Simulation summary

Crystal & Space group & Case & Functional & Result & expt. \\
\hline
ZnHgSeTe & R3m & on the lattice of CdHgSeTe & DFT (PBE) & lowest optical phonon at the zone centre (negative if imaginary) 31.82 cm⁻¹ & - \\
TiO2 & P3121 & -0.8% uniaxial strain along [1-100] & Buckingham (force field) & volume 21.4 Å³/atom & unstrained TiO2 (P42/mnm): volume 10.41 Å³/atom (diffraction) \\
Cu2Ga3Al3 & P-4m2 & at 10 GPa & DFT (PBEsol) & change in volume -8.226 % & - \\
strontium hafnium titanium oxide (Sr₂HfTiO₆) & I4/m & - & DFT (PBEsol) & formation energy -3.39 eV/atom & - \\